Calculated properties

| Crystal | Space group | System | Functional | Volume [Å³ per atom] | observed |
|---|---|---|---|---|---|
| Mg<sub>3</sub>Ca | Fm-3m | - | vdW-DF | 26.4 | - |
| Zn<sub>2</sub>Cd<sub>2</sub>SeTe<sub>3</sub> | C2 | - | MACE-MPA-0 (machine-learned potential) | 31.3 | - |
| Sn<sub>2</sub>PbTe<sub>3</sub> | P6<sub>3</sub>22 | - | HSE03 | 33.7 | - |
| GeSi<sub>3</sub> | Cmcm | (001) plane strained biaxially by -1.5% | r2SCAN | 20.2 | - |
| GaPOS<sub>3</sub> | P1 | under uniaxial strain of -2.4% in the [001] direction | PBEsol | 20.2 | - |
| Hf<sub>2</sub>ZrTe<sub>3</sub>S<sub>2</sub>Se | Cm | - | rVV10 | 28.3 | - |
| TaNbAsP | Imm2 | - | PET-OMat-S (machine-learned potential) | 16.9 | - |
| CaAl<sub>2</sub>O<sub>4</sub> | P2<sub>1</sub>/m | (001) plane strained biaxially by +0.8% | r2SCAN | 10.5 | unstrained CaAl2O4 (P21/c): volume = 12.73 Å³/atom (diffraction) |
| NbPd<sub>3</sub> | Fmmm | - | MACE-MPA-0 (machine-learned potential) | 15.7 | NbPd3 (I4/mmm): volume = 14.90 Å³/atom (diffraction) |
| HfMoC2 | R3m | - | mBEEF | 11.2 | - |
| RbNaTeCl6 | P312 | -3.6% uniaxial strain along [1-100] | PBEsol | 32.9 | - |
| AlGa2NAs2 | Imm2 | +2.25% uniaxial strain along [100] | SevenNet-l3i5 (machine-learned potential) | 18.6 | - |
| RbSnH | Ama2 | - | PBEsol | 29.5 | - |
| NbRuIrCo | Pmmm | (001) plane strained biaxially by -1.6% | r2SCAN | 13.5 | - |
| LaYPt2 | Amm2 | +0.8% biaxial strain in the (001) plane | PBEsol | 23.1 | - |
| CaAg<sub>2</sub>GeS<sub>4</sub> | I222 | under uniaxial strain of +0.75% in the [100] direction | AM05 | 21.3 | - |